At the r2SCAN meta-GGA level, CaSn2O3 (Pnma) shows a lattice thermal conductivity in its best direction at 300 K by the Boltzmann equation in r2SCAN of 7.51 W/(m K).

Experiment gives Ca2RuO4 (Pbca) a volume of 12.69 Å³/atom (diffraction). According to r2SCAN meta-GGA, Ca₂RuO₄ (P2₁/c) has a volume of 12.6 Å³/atom.

According to r2SCAN meta-GGA, LaLuO₃ (Pnma) has a lattice thermal conductivity in its best direction at 300 K by the Boltzmann equation in r2SCAN of 2.93 W/(m K).

According to r2SCAN meta-GGA, Hf₅Ge₄ (P2₁/c) has a volume of 18.6 Å³/atom.

According to r2SCAN+rVV10, NiPdTe (Pnma) has a density of 9.87 g/cm³, an energy above competing phases of 13 meV/atom, a cohesive energy of 4.18 eV/atom and a states at Fermi level of 0.48 per eV per atom.

At the anisotropic Eliashberg theory in r2SCAN level, Zr₂As₃Se (P4mm) shows a superconducting temperature by anisotropic Eliashberg theory in r2SCAN, with any correction for spin-orbit coupling of 0.0 K.

According to r2SCAN meta-GGA, the (001) surface plane of Y₂Ni₄AlSi₃ (P4̄m2) (non-spin-polarized) has a surface energy of 2.03 J/m2.

According to Meep, on r2SCAN, BaCu₂Sb₂ (P4/nmm) has a wire-grid extinction ratio at 365 nm of 28.9 dB and a wire-grid transmittance at 365 nm of 66 %.

According to r2SCAN meta-GGA, Tm6Ni2Pb (Immm) (remark: 4f moments left out) has a net moment of 0.00 μB/atom.

When SiS2 (bulk chain structure of edge-sharing tetrahedra, Ibam) is measured, the highest zone-centre phonon is 630 cm⁻¹ (Raman). At the HSE06+D3 level, CdI2-type SiS₂ (remark: without LO-TO splitting) shows a top optical phonon of 600 cm-1.

At the r2SCAN meta-GGA level, Ruddlesden-Popper Sr₃Mo₂O₇ shows a volume of 13.6 Å³/atom.

According to r2SCAN meta-GGA, Hf5In (Cmmm) has a volume of 22.0 Å³/atom.